Computed values

compound	symmetry	system	functional	result	measured
WOSe₃	P2/c, monoclinic	-	r²SCAN+rVV10	E_f -0.74 eV per atom	-
SnS with Na impurities at 10^18.6 cm⁻³, grown at 290 °C under conditions corresponding to 1 on a scale from anion-poor (0) to anion-rich (1)	-	-	VASP (PBEsol with hybrid band edges)	log₁₀(p/cm⁻³) 18.63; solute supersaturation Δμ -0.254 eV	-
Rh(111) at −2% strain, 150 °C, 10000 Pa	-	-	VASP (RPBE)	min. ΔE_ex with the 2nd layer 0.00 eV; activation barrier for the O + H reaction 1.26 eV; barrier to reaction between OH and H 0.88 eV; log10 of the time to clean the surface in seconds 1.37	-
CdTi	P4/nmm, tetragonal	(001) surface plane	GGA-PBE	surface energy 0.83 J m⁻²	-
Ni₄CaCsAs₄	P4/mmm, tetragonal	-	GGA-PBE	E_f -0.52 eV per atom	-
RhNb	P4/mmm, tetragonal	-	GGA-PBE	volume 15.9 Å³ per atom	volume = 15.38 Å³/atom (diffraction)
CaTlI₃	Cmcm, orthorhombic	-	r²SCAN+rVV10	volume 48.6 Å³ per atom	-
L10 AgAu	P4/mmm	(101) surface	r²SCAN	work function 4.75 eV	-
ZnCaSrF₆	Cmc2₁, orthorhombic	-	LDA	crystallographic density D_x 4.40 g/cm3	-
Cs₃OCl	Pnma, orthorhombic	-	HSE	calculated band-gap energy 3.06 eV	-
LaCoGe	P4/nmm	-	r²SCAN	calculated band-gap energy 0.00 eV	-
GaP, doped with 10^18.8 cm⁻³ Be, grown at 1000 °C with anion share 0.5	-	-	HSE (33% exact exchange) with charged-cell correction	acceptor binding energy 0.0392 eV	-